SnSiO4 in P21/c / PET-OMat-S+D3(BJ) (machine-learned potential) / volume 9.9 Å3/atom
tetragonal CaTiO3 in I4/mcm / r2SCAN / volume 11.2 Å3/atom [experiment: volume = 11.76 Å³/atom (298 K, diffraction)]
cubic WO3 / PET-MAD-S 1.6 (machine-learned potential) / volume 13.7 Å3/atom [experiment: WO3 (P21/c): volume = 13.22 Å³/atom (diffraction)]
Pt3LiPd in P2/m / PET-OMat-S (machine-learned potential) / volume 14.9 Å3/atom
SnSi2S5O in P1 / PBEsol / volume 21.8 Å3/atom
CaCu2O3 in Pmmn / PBE / volume 12.7 Å3/atom
AlInGa2SbAs3 in Pm / PBEsol / volume 25.5 Å3/atom
HfZrCN in R3m / r2SCAN / volume 12.3 Å3/atom
MgZnAl4O8 in F-43m / PBE / volume 9.7 Å3/atom
GaAl2As2P in Cm / PBE / volume 22.6 Å3/atom
Ta2S5 in Pmmn / PBEsol / volume 25.5 Å3/atom
Cu3VSe2S2 in Cmm2 / PET-MAD-S 1.6 (machine-learned potential) / volume 20.8 Å3/atom
WRh3 in P63/mmc / PBE / volume 14.4 Å3/atom [experiment: volume = 14.00 Å³/atom (diffraction)]
In2ScGa2AlN6 in Cm / PBE / volume 13.5 Å3/atom
AlGaAs2 in Cm / PBEsol / volume 22.8 Å3/atom
Mg3ZnO4 in Pm-3m / PET-OMat-S (machine-learned potential) / volume 9.8 Å3/atom
HfZrO4 in Pmmn / MACE-MPA-0+D3(BJ) (machine-learned potential) / volume 11.3 Å3/atom
In3GaSe4 in I-42m / PET-OMat-S (machine-learned potential) / volume 27.9 Å3/atom
diamond cubic Si in Fd-3m / SevenNet-0 (machine-learned potential) / volume 20.4 Å3/atom [experiment: volume = 20.02 Å³/atom (diffraction)]
Mg6AsP2Br3 in R32 / PET-OMAD-S (machine-learned potential) / volume 24.7 Å3/atom
Mo2AsP3 in Cm / PET-MAD-S 1.6 (machine-learned potential) / volume 15.4 Å3/atom
GaAlNP in Pmc21 / PBEsol / volume 15.0 Å3/atom
InGa2N3 in Cm / MACE-MPA-0 (machine-learned potential) / volume 13.0 Å3/atom
AuCu2AsSeS3 in Cm / PBE / volume 21.0 Å3/atom